- hexagonal Zr₂ZnN in P6₃/mmc, point defect V_{N}⁰, vs. pure elements, 32 atoms/cell: r2SCAN+SOC (remark: doubtful: it includes the strain energy of another functional's geometry) energy of formation 4.60 eV
- PdAuSnSb, slab model of the (112̄0) surface, approximately 8 Å thick, with In on the outermost Sn sites: HSE06 hybrid DFT theoretical bandgap 0.00 eV
- Ta4AlC3 in P63/mmc, W substituting for Ta (3-fold site), 12.5% W: r2SCAN meta-GGA a 3.122 Å, c 24.02 Å, ⟨d⟩ from the doped site to its 3 NNs 2.098 Å, relative change in mean atomic volume -0.809 %
- hexagonal Ca₂Au₃Zn₆(101̄0) slab in P6̄2m, 6.6 Å thick film: DFT (PBEsol) work function Φ 3.72 eV
- orthorhombic GaSF in Pnnm: HSE06+D3 theoretical bandgap 4.62 eV
- Y2Sc5AlN8 in C2/m, C substituting for N (next to 4 Sc and 2 Y), 1 in 16: r2SCAN meta-GGA energy of substitution 4.05 eV
- tetragonal MgWRh₂(110) slab in P4/mmm, 6.1 Å thick film: HISS (remark: doubtful: it includes the strain energy of another functional's geometry) γ_surf 2.23 J/m2
- Mg6Ag2Ga in P-3m1: r2SCAN+SOC (remark: doubtful) density of electronic states g(E) within roughly 0.4 eV on either side of the Fermi level 0.265 states/eV per atom
- Mg2Ag3In in Cmmm: PET-OMAD-S (machine-learned potential) B_0 71 GPa
- orthorhombic Rh₅Sn in Cmmm, point defect V_{Rh}⁰ (site 1 of 3), Rh-rich limit, 36-atom supercell: r2SCAN+D3(BJ)-ATM energy of formation 1.15 eV
- orthorhombic ordered Ta₀.₃₇₅Nb₀.₆₂₅P in Amm2, point defect V_{Ta}⁰ (site 1 of 2), vs. pure elements, 32 atoms/cell: HSE06 hybrid DFT energy of formation 4.97 eV
- β1-Cu3Al in Fm-3m: AM05 density of electronic states g(E) within roughly 0.4 eV on either side of the Fermi level 0.273 states/eV per atom
- monoclinic CoAsP in P2₁/c: r2SCAN meta-GGA hole conductivity effective mass (directional harmonic mean) 0.472 mₑ, median energy of optical transitions 3.040 eV
- tetragonal YSi₂(110) slab, 8.3 Å thick film: r2SCAN+SOC density of electronic states g(E) within roughly 0.2 eV on either side of the Fermi level 0.408 states/eV per atom
- tetragonal ZrNi₅Si in P4/mmm: DFT (PBEsol) density of electronic states g(E) within roughly 0.4 eV on either side of the Fermi level 0.335 states/eV per atom
- Cs₂HOCl, slab model of the (010) surface, ~9 Å thick, indexed on the ordered crystal's axes, outermost Cs replaced by Tl: HISS EA 0.81 eV
- Pt2Te3 in R-3m, Sb substituting for Pt (next to 3 Pt and 3 Te), 1 in 16: optB88-vdW (remark: doubtful: it includes the strain energy of another functional's geometry) energy of substitution 1.22 eV
- triclinic PtInF₆ in P1̄, point defect Liᵢ⁰, 32-atom supercell: HSE06 hybrid DFT density of electronic states g(E) within roughly 0.4 eV on either side of the Fermi level 0.298 states/eV per atom
- VCr2Mn3 in P4/mmm, (101) surface, 8.0 Å film: HSE06 hybrid DFT work function Φ 3.92 eV
- trigonal ordered In₀.₃₇₅Ga₀.₆₂₅Sb in P3m1, point defect V_{Sb}⁰ (site 8 of 8), 48-atom supercell: r2SCAN+D4 theoretical HOMO-LUMO gap 0.000 eV
- monoclinic MgPt₂Si₂(010) slab in C2/m, 10.3 Å thick film: r2SCAN+SOC work function Φ 4.43 eV
- tetragonal VMoO₅ in P4/n, point defect F_{O} (1-fold site), x_F = 5%: B1WC theoretical maximum gap around the Fermi energy 1.910 eV, theoretical HOMO-LUMO gap 1.910 eV, net magnetic moment of the simulation cell (spin only) 5 μB, highest spin magnetic moment among all atomic sites 1.772 μB [lab value: undoped VMoO5 (P4/n): band gap 1.6 eV (photoacoustic spectroscopy)]
- tetragonal In₂PBi in I4̄2d: r2SCAN meta-GGA atomic volume 31.4 Å^3/atom
- Hf3Se in Cmcm, Sn substituting for Hf (15-fold site), 1 in 18: TM (remark: doubtful: it includes the strain energy of another functional's geometry) energy of substitution 0.53 eV
- tetragonal ordered MgS₀.₅Te₀.₅ in I4̄2d: HSE06 hybrid DFT VRH shear modulus G 16.94 GPa, aggregate Young's modulus Y (VRH) 45.51 GPa, c11 60.72 GPa, c12 40.96 GPa, c13 42.59 GPa, c33 62.61 GPa
- CaF2-type NiSi₂, point defect Ru_{Si}, 1 of 16 replaced: r2SCAN meta-GGA energy of substitution 0.56 eV
- SrMgPd4Sn2 in R-3m: DFT (PBEsol) lowest q = 0 optical phonon frequency ν_opt (minus sign if imaginary) 55.31 cm⁻¹
- tetragonal La₁₀Co₂InSn in I4/mmm: WC (remark: doubtful: it includes the strain energy of another functional's geometry) mixing enthalpy with respect to P4/mmm La₅CoSn and P4/mmm La₅CoIn -0.995 meV per atom
- CaTiIr2Ge in I-4m2: mBEEF (remark: doubtful: it includes the strain energy of another functional's geometry) enthalpy of formation -0.71 eV atom⁻¹
- tetragonal NbV₄Pt₅ in P4/mmm: DFT (PBEsol) c33 452.4 GPa, c44 172.2 GPa, ν_H 0.264, polycrystalline longitudinal elastic wave velocity v_l 5.586 km/s, polycrystalline transverse sound velocity 3.163 km/s, Debye temperature Θ_D from the average sound velocity 432.6 K
- Ba3Zn2Sn2 in C2/m, neutral Sn vacancy, 28-atom cell, from the pure elements: HSE06 hybrid DFT (remark: doubtful: it includes the strain energy of another functional's geometry) energy of formation 1.67 eV
- SC16 GaAs, vanadium incorporated on the Ga sublattice, 1 of 16 replaced: r2SCAN meta-GGA a 6.960 Å, ⟨d⟩ from the doped site to its 4 NNs 2.497 Å, relative change in mean atomic volume -0.175 %